niobium monoarsenide (I41md, #109) by PBE => bulk modulus K 163 GPa; vs observed: bulk modulus 179.6 GPa (tetragonal, powder, 300 K, high-pressure XRD)
Hf4CN2 (Cmme, #67) by PET-OMat-S (machine-learned potential) => bulk modulus K 213 GPa